Computed values

* Ba₇CuNb₁₆O₄₈ [No. 6]: r2SCANh volume per atom 13.5 Å³/atom
* ordered BeGe₀.₅Si₀.₅As₂ [No. 9]: r2SCAN+rVV10 volume per atom 19.2 Å³/atom
* HfIrZn [No. 63]: r²SCAN volume per atom 16.7 Å³/atom
* Cs₂Pd₃S₄ [No. 69]: GGA-PBEsol volume per atom 26.0 Å³/atom [observed: Cs2Pd3S4 (C2/m): volume 25.94 Å³/atom (diffraction)]
* Y₃Cu₄Al₂ [No. 38]: r²SCAN volume per atom 18.6 Å³/atom
* Li2HfO3 [C2/c]: r²SCAN volume per atom 9.9 Å³/atom
* Ba₁₆CuHf₃O₂₄ [No. 2]: r2SCAN0 volume per atom 17.9 Å³/atom
* LiIn₄Al₃As₆Te₂ [No. 81]: r2SCAN+rVV10 volume per atom 26.8 Å³/atom
* Rb₂CaHgF₆ [No. 14]: r²SCAN volume per atom 17.9 Å³/atom
* vanadium dioxychloride (VO₂Cl) [No. 85]: r2SCAN+rVV10 volume per atom 17.4 Å³/atom
* GaB4As5 [I-4m2]: r2SCAN+rVV10 volume per atom 15.2 Å³/atom
* Ti2V5W2HgCd4 [P4/mmm], no spin: r²SCAN volume per atom 17.1 Å³/atom
* InAlO₃ [No. 33]: r²SCAN volume per atom 11.3 Å³/atom
* KNdCl4 [P4/nbm]: r2SCAN+rVV10 volume per atom 27.0 Å³/atom
* Li₂CaPN₃ [No. 15]: r²SCAN volume per atom 10.8 Å³/atom
* Cs12Ag5CuGeTa5Te5S19 [P1]: r2SCAN+rVV10 volume per atom 33.4 Å³/atom
* La3As2Se [Immm]: r²SCAN volume per atom 29.3 Å³/atom
* CsCo₂₄Ge₂₆ [No. 5]: r²SCAN volume per atom 13.8 Å³/atom
* Mg₃Al₂As₄ [No. 164]: r2SCAN+rVV10 volume per atom 22.3 Å³/atom
* Mg2ScAlO5 [R3m]: r²SCAN volume per atom 11.0 Å³/atom
* Mn₂Al₃ [No. 139]: r²SCAN volume per atom 14.2 Å³/atom
* La₂CoVO₆ [No. 14]: r²SCAN volume per atom 12.0 Å³/atom
* Y3Bi2O [P4/nmm]: r²SCAN volume per atom 25.5 Å³/atom
* Lu₁₅CoTi₈O₄₀ [No. 1], spin polarization neglected: r2SCANh volume per atom 13.6 Å³/atom
* SrZr₂N₃ [No. 194]: r²SCAN volume per atom 13.8 Å³/atom
* Ta2O5 [C2/m]: r²SCAN volume per atom 13.8 Å³/atom [observed: Ta2O5 (Pmmm): volume 12.73 Å³/atom (diffraction)]
* YCo14Ni6Al2B6 [R3m]: r²SCAN volume per atom 10.1 Å³/atom
* RuAu₂Al₂ [No. 139]: r²SCAN volume per atom 15.0 Å³/atom
* Na(HNO₃)₃(NO₃) [No. 146]: r2SCAN+rVV10 volume per atom 11.7 Å³/atom
* Li7TaO6 [R3]: r²SCAN volume per atom 9.2 Å³/atom
* PbSn₂GeTe₄ [No. 160]: r2SCAN+rVV10 volume per atom 31.2 Å³/atom
* Gd₂MgO₂Se₂ [No. 166]: r²SCAN volume per atom 18.8 Å³/atom